DFT results

formula & space group & functional & result & experiment \\
\hline
CsAu & Fm-3m & r²SCAN & m*$_{DOS}$,e 1.042 m₀; electron effective mass in the lightest direction 0.394 m₀; maximum directional electron effective mass 0.394 m₀; energy of the next band above the CBM at the same k-point, relative to the CBM 2.05 eV; density of states effective mass of holes m$_{dh}$ 2.514 m₀; effective hole mass m$_{h}$* along the direction of smallest mass 0.846 m₀ & - \\
Sr$_{2}$AlSbO$_{6}$ & #139 & r²SCAN & m*$_{DOS}$,e 0.34 m₀; electron effective mass in the lightest direction 0.34 m₀; maximum directional electron effective mass 0.35 m₀; energy of the next band above the CBM at the same k-point, relative to the CBM 2.95 eV; density of states effective mass of holes m$_{dh}$ 3.45 m₀; effective hole mass m$_{h}$* along the direction of smallest mass 1.07 m₀ & - \\
InOBr & Pmmn & r2SCAN+rVV10 & m*$_{DOS}$,e 0.28 m₀; electron effective mass in the lightest direction 0.25 m₀; maximum directional electron effective mass 0.32 m₀; energy of the next band above the CBM at the same k-point, relative to the CBM 2.63 eV; density of states effective mass of holes m$_{dh}$ 5.11 m₀; effective hole mass m$_{h}$* along the direction of smallest mass 0.58 m₀ & - \\
InGaO$_{3}$ II & - & r²SCAN & m*$_{DOS}$,e 0.23 m₀; electron effective mass in the lightest direction 0.22 m₀; maximum directional electron effective mass 0.23 m₀; energy of the next band above the CBM at the same k-point, relative to the CBM 2.38 eV; density of states effective mass of holes m$_{dh}$ 7.77 m₀; effective hole mass m$_{h}$* along the direction of smallest mass 1.51 m₀ & - \\
bismuth orthoborate & #167 & r²SCAN & m*$_{DOS}$,e 1.84 m₀; electron effective mass in the lightest direction 0.79 m₀; maximum directional electron effective mass 1.13 m₀; energy of the next band above the CBM at the same k-point, relative to the CBM 0.73 eV; density of states effective mass of holes m$_{dh}$ 0.78 m₀; effective hole mass m$_{h}$* along the direction of smallest mass 0.53 m₀ & - \\
CsSnI$_{2}$Cl & #62 & r2SCAN+rVV10 & m*$_{DOS}$,e 0.42 m₀; electron effective mass in the lightest direction 0.14 m₀; maximum directional electron effective mass 1.81 m₀; energy of the next band above the CBM at the same k-point, relative to the CBM 0.06 eV; density of states effective mass of holes m$_{dh}$ 0.10 m₀; effective hole mass m$_{h}$* along the direction of smallest mass 0.06 m₀ & - \\
ordered Hg$_{0.5}$Cd$_{0.5}$I$_{2}$ & #50 & r²SCAN & m*$_{DOS}$,e 0.27 m₀; electron effective mass in the lightest direction 0.25 m₀; maximum directional electron effective mass 0.32 m₀; energy of the next band above the CBM at the same k-point, relative to the CBM 0.86 eV; density of states effective mass of holes m$_{dh}$ 2.24 m₀; effective hole mass m$_{h}$* along the direction of smallest mass 1.06 m₀ & - \\
antimony selenoiodide & #62 & r2SCAN+rVV10 & m*$_{DOS}$,e 1.027 m₀; electron effective mass in the lightest direction 0.20 m₀; maximum directional electron effective mass 1.024 m₀; energy of the next band above the CBM at the same k-point, relative to the CBM 0.11 eV; density of states effective mass of holes m$_{dh}$ 3.594 m₀; effective hole mass m$_{h}$* along the direction of smallest mass 0.917 m₀ & - \\
Na$_{2}$Sb$_{4}$O$_{7}$ & #15 & r²SCAN & m*$_{DOS}$,e 1.76 m₀; electron effective mass in the lightest direction 0.88 m₀; maximum directional electron effective mass 1.66 m₀; energy of the next band above the CBM at the same k-point, relative to the CBM 0.23 eV; density of states effective mass of holes m$_{dh}$ 2.73 m₀; effective hole mass m$_{h}$* along the direction of smallest mass 1.68 m₀ & - \\
GeBr·H2O & Cm & r2SCAN+rVV10 & m*$_{DOS}$,e 0.19 m₀; electron effective mass in the lightest direction 0.03 m₀; energy of the next band above the CBM at the same k-point, relative to the CBM 1.86 eV; density of states effective mass of holes m$_{dh}$ 1.68 m₀; effective hole mass m$_{h}$* along the direction of smallest mass 0.43 m₀; energy separation between the highest and second-highest valence bands at the VBM k-point 0.02 eV & - \\
Mn$_{3}$As$_{2}$ & #11 & r2SCAN+rVV10 & m*$_{DOS}$,e 3.96 m₀; electron effective mass in the lightest direction 1.28 m₀; maximum directional electron effective mass 4.46 m₀; energy of the next band above the CBM at the same k-point, relative to the CBM 0.09 eV; density of states effective mass of holes m$_{dh}$ 0.99 m₀; effective hole mass m$_{h}$* along the direction of smallest mass 0.30 m₀ & - \\
magnesium cyanamide & #166 & r²SCAN & m*$_{DOS}$,e 2.225 m₀; electron effective mass in the lightest direction 0.758 m₀; maximum directional electron effective mass 1.082 m₀; min[E$_{CB2}$(k) − E$_{CB1}$(k)] for k near the CBM 3.38 eV; density of states effective mass of holes m$_{dh}$ 3.29 m₀; effective hole mass m$_{h}$* along the direction of smallest mass 1.428 m₀ & - \\
ScAl$_{3}$C$_{3}$ & #194 & r2SCAN+rVV10 & m*$_{DOS}$,e 1.11 m₀; electron effective mass in the lightest direction 0.31 m₀; maximum directional electron effective mass 0.80 m₀; energy of the next band above the CBM at the same k-point, relative to the CBM 0.30 eV; density of states effective mass of holes m$_{dh}$ 0.56 m₀; effective hole mass m$_{h}$* along the direction of smallest mass 0.15 m₀ & - \\
BaPb$_{3}$Se$_{4}$ & #221 & r2SCAN+rVV10 & m*$_{DOS}$,e 0.16 m₀; electron effective mass in the lightest direction 0.18 m₀; maximum directional electron effective mass 0.18 m₀; energy of the next band above the CBM at the same k-point, relative to the CBM 0.30 eV; density of states effective mass of holes m$_{dh}$ 0.40 m₀; effective hole mass m$_{h}$* along the direction of smallest mass 0.21 m₀ & - \\
AgAuBr2Cl2 & C2/c & r²SCAN & m*$_{DOS}$,e 1.51 m₀; electron effective mass in the lightest direction 0.66 m₀; maximum directional electron effective mass 3.96 m₀; energy of the next band above the CBM at the same k-point, relative to the CBM 0.52 eV; density of states effective mass of holes m$_{dh}$ 8.33 m₀; effective hole mass m$_{h}$* along the direction of smallest mass 1.46 m₀ & - \\
NiCr2Se4 & C2/m & r²SCAN & m*$_{DOS}$,e 1.66 m₀; electron effective mass in the lightest direction 0.92 m₀; maximum directional electron effective mass 2.72 m₀; energy of the next band above the CBM at the same k-point, relative to the CBM 0.34 eV; density of states effective mass of holes m$_{dh}$ 1.13 m₀; effective hole mass m$_{h}$* along the direction of smallest mass 0.60 m₀ & - \\
CaSiN2 & I-42d & r²SCAN & m*$_{DOS}$,e 6.09 m₀; electron effective mass in the lightest direction 1.57 m₀; maximum directional electron effective mass 1.77 m₀; energy of the next band above the CBM at the same k-point, relative to the CBM 0.87 eV; density of states effective mass of holes m$_{dh}$ 3.53 m₀; effective hole mass m$_{h}$* along the direction of smallest mass 1.24 m₀ & - \\
Tl$_{2}$FeIF$_{4}$ & #14 & r²SCAN & m*$_{DOS}$,e 25.65 m₀; electron effective mass in the lightest direction 34.75 m₀; energy of the next band above the CBM at the same k-point, relative to the CBM 0.21 eV; density of states effective mass of holes m$_{dh}$ 3.04 m₀; effective hole mass m$_{h}$* along the direction of smallest mass 0.40 m₀; maximum eigenvalue of the hole effective-mass tensor 38.9 m₀ & - \\
ordered BiBr$_{1.5}$Cl$_{1.5}$ & #155 & r2SCAN+rVV10 & m*$_{DOS}$,e 1.17 m₀; electron effective mass in the lightest direction 0.51 m₀; maximum directional electron effective mass 0.51 m₀; energy of the next band above the CBM at the same k-point, relative to the CBM 0.77 eV; density of states effective mass of holes m$_{dh}$ 0.40 m₀; effective hole mass m$_{h}$* along the direction of smallest mass 0.42 m₀ & - \\
InGeTe3 & R-3 & r2SCAN+rVV10 & m*$_{DOS}$,e 0.25 m₀; electron effective mass in the lightest direction 0.18 m₀; maximum directional electron effective mass 0.31 m₀; energy of the next band above the CBM at the same k-point, relative to the CBM 0.46 eV; density of states effective mass of holes m$_{dh}$ 2.82 m₀; effective hole mass m$_{h}$* along the direction of smallest mass 0.41 m₀ & - \\
defect chalcopyrite CdGa2S4 & I-4 & r²SCAN & m*$_{DOS}$,e 0.24 m₀; electron effective mass in the lightest direction 0.23 m₀; maximum directional electron effective mass 0.29 m₀; energy of the next band above the CBM at the same k-point, relative to the CBM 1.21 eV; density of states effective mass of holes m$_{dh}$ 4.99 m₀; effective hole mass m$_{h}$* along the direction of smallest mass 1.21 m₀ & electron mass = 0.19 m_e (single crystal, in the basal plane, 10 K, analysis of measured exciton spectra), hole mass = 0.59 m_e (single crystal, 10 K, analysis of measured exciton spectra) \\
mercurous tungstate & #15 & r2SCAN+rVV10 & m*$_{DOS}$,e 1.49 m₀; electron effective mass in the lightest direction 0.30 m₀; maximum directional electron effective mass 2.94 m₀; energy of the next band above the CBM at the same k-point, relative to the CBM 0.41 eV; density of states effective mass of holes m$_{dh}$ 2.69 m₀; effective hole mass m$_{h}$* along the direction of smallest mass 0.75 m₀ & - \\
LiMnSb & #129 & r²SCAN & m*$_{DOS}$,e 3.29 m₀; electron effective mass in the lightest direction 1.26 m₀; maximum directional electron effective mass 2.14 m₀; energy of the next band above the CBM at the same k-point, relative to the CBM 0.00 eV; density of states effective mass of holes m$_{dh}$ 3.04 m₀; effective hole mass m$_{h}$* along the direction of smallest mass 0.67 m₀ & - \\
HgScGaI$_{6}$ & #149 & r2SCAN+rVV10 & m*$_{DOS}$,e 1.08 m₀; electron effective mass in the lightest direction 0.72 m₀; maximum directional electron effective mass 0.77 m₀; energy of the next band above the CBM at the same k-point, relative to the CBM 0.93 eV; density of states effective mass of holes m$_{dh}$ 2.32 m₀; effective hole mass m$_{h}$* along the direction of smallest mass 0.57 m₀ & - \\
HgNiBr$_{4}$ & #166 & r2SCAN+rVV10 & m*$_{DOS}$,e 4.08 m₀; electron effective mass in the lightest direction 1.68 m₀; maximum directional electron effective mass 9.92 m₀; energy of the next band above the CBM at the same k-point, relative to the CBM 0.37 eV; density of states effective mass of holes m$_{dh}$ 2.98 m₀; effective hole mass m$_{h}$* along the direction of smallest mass 1.31 m₀ & - \\
alpha-palladium chloride & - & r2SCAN+rVV10 & m*$_{DOS}$,e 2.17 m₀; electron effective mass in the lightest direction 0.46 m₀; maximum directional electron effective mass 6.42 m₀; energy of the next band above the CBM at the same k-point, relative to the CBM 0.60 eV; density of states effective mass of holes m$_{dh}$ 3.26 m₀; effective hole mass m$_{h}$* along the direction of smallest mass 1.67 m₀ & - \\
InSiHS & #11 & r2SCAN+rVV10 & m*$_{DOS}$,e 0.38 m₀; electron effective mass in the lightest direction 0.27 m₀; maximum directional electron effective mass 1.07 m₀; energy of the next band above the CBM at the same k-point, relative to the CBM 0.12 eV; density of states effective mass of holes m$_{dh}$ 0.93 m₀; effective hole mass m$_{h}$* along the direction of smallest mass 0.28 m₀ & - \\
beta-arsenic tritelluride & - & r2SCAN+D4 & m*$_{DOS}$,e 0.28 m₀; smallest splitting between the lowest and next conduction bands near the conduction band minimum 0.30 eV; electron effective mass in the lightest direction 0.07 m₀; maximum directional electron effective mass 0.15 m₀; energy of the next band above the CBM at the same k-point, relative to the CBM 0.46 eV; density of states effective mass of holes m$_{dh}$ 1.14 m₀ & As2Te3 (C2/m): electron mass = 0.36 m_e (300 K) \\
BiGeSBr3 & P3m1 & r2SCAN+D4 & m*$_{DOS}$,e 0.84 m₀; smallest splitting between the lowest and next conduction bands near the conduction band minimum 0.50 eV; electron effective mass in the lightest direction 0.32 m₀; maximum directional electron effective mass 35.58 m₀; energy of the next band above the CBM at the same k-point, relative to the CBM 0.54 eV; density of states effective mass of holes m$_{dh}$ 5.76 m₀ & - \\
Tl$_{3}$BS$_{3}$ & #11 & r2SCAN+rVV10 & m*$_{DOS}$,e 0.63 m₀; electron effective mass in the lightest direction 0.21 m₀; maximum directional electron effective mass 1.04 m₀; energy of the next band above the CBM at the same k-point, relative to the CBM 0.87 eV; density of states effective mass of holes m$_{dh}$ 1.10 m₀; effective hole mass m$_{h}$* along the direction of smallest mass 0.41 m₀ & - \\
chalcopyrite copper iron selenide & - & r²SCAN & m*$_{DOS}$,e 2.16 m₀; electron effective mass in the lightest direction 1.71 m₀; maximum directional electron effective mass 1.97 m₀; energy of the next band above the CBM at the same k-point, relative to the CBM 0.17 eV; density of states effective mass of holes m$_{dh}$ 1.35 m₀; effective hole mass m$_{h}$* along the direction of smallest mass 0.67 m₀ & - \\
rubidium dichloroiodide & #166 & r2SCAN+rVV10 & m*$_{DOS}$,e 2.15 m₀; electron effective mass in the lightest direction 0.57 m₀; maximum directional electron effective mass 2.54 m₀; energy of the next band above the CBM at the same k-point, relative to the CBM 3.68 eV; density of states effective mass of holes m$_{dh}$ 3.49 m₀; effective hole mass m$_{h}$* along the direction of smallest mass 0.83 m₀ & - \\